In the lab, NaCl (Fm-3m) shows a volume of 21.99 Å³/atom (293 K, diffraction). We ran DFT-PBE on rock-salt NaCl (Fm-3m) and found that its mean atomic volume is 23.1 Å3/atom.